Calculated properties

| Formula | Symmetry | System | Method | Result | measured |
|---|---|---|---|---|---|
| Mg<sub>2</sub>HgZnSe<sub>3</sub>S | Cm | at p = 3 GPa | r2SCAN | hole mass (harmonic mean over directions) 0.391 m_e | - |
| Rb2NbBr2I4 | C2/m | +1% uniaxial strain along [100] | PBEsol | density of states within about 0.2 eV of the Fermi level 0.985 states/eV per atom | - |
| NaLaTi<sub>2</sub>O<sub>6</sub> | P4/mmm | at p = 7.5 GPa | SevenNet-0 (machine-learned potential) | volume 11.5 Å³ per atom | - |
| NaLi<sub>2</sub>AcP<sub>2</sub> | P-3m1 | - | PBEsol | electron effective mass 0.41 electron masses | - |
| MoAg | Pm-3m | - | MACE-MPA-0 (machine-learned potential) | energy relative to the Pmma structure 490.3 meV/atom | - |
| Cs2UO2Cl4 | C2/m | +2.25% biaxial strain in the (001) plane | LDA+U | energy relative to the unstrained cell 2.215 meV/atom; mean in-plane stress, positive in tension 0.560 GPa | - |
| MnAl | P4/mmm | - | WC | density of states within about 0.2 eV of the Fermi level 0.538 states/eV per atom; mean Fermi velocity 4.695 10⁵ m/s; spin polarisation near the Fermi level -39.07 %; largest spin moment on one atom 2.190 μB | MnAl (τ, P4/mmm): ordered moment = 1.94 μB (for Mn) |
| TiTaMoIr | F-43m | - | HSE06 | elastic constant C44 104.6 GPa; Poisson's ratio (Hill average) 0.284; longitudinal speed of sound in a polycrystal 5.605 km/s; transverse speed of sound in a polycrystal 3.077 km/s; elastic Debye temperature 409.4 K | - |
| LiTaRhTl | F-43m | - | BLYP | formation energy -0.08 eV per atom | - |
| rock-salt ScP | Fm-3m | - | r2SCAN | volume 18.9 Å³ per atom | volume = 18.74 Å³/atom (diffraction) |
| WMoRuNi | Pmm2 | - | AM05 | volume 13.7 Å³ per atom | - |
| CrPd<sub>2</sub>Ni | I-4m2 | - | r2SCAN | calculated band gap 0.00 eV | - |
| geikielite (MgTiO<sub>3</sub>) | - | uniaxially strained by -4.5% along [0001] | rigid-ion Morse (force field) | volume 10.3 Å³ per atom | unstrained MgTiO3 (R-3): volume = 10.25 Å³/atom (diffraction) |
| FeSi<sub>2</sub> | Cmce | - | HSE06 | calculated smallest direct gap 1.687 eV | smallest direct gap = 0.85 eV (β, 298 K, optical measurements) |
| 2H-SnS<sub>2</sub> | - | - | TASK | calculated smallest direct gap 2.759 eV | smallest direct gap = 2.88 eV (CdI2 type, single crystal, forbidden direct transitions, optical absorption) |
| Cs2AgBiBr6 | Fm-3m | at 1.5 GPa | LDA | electron effective mass 0.27 electron masses | - |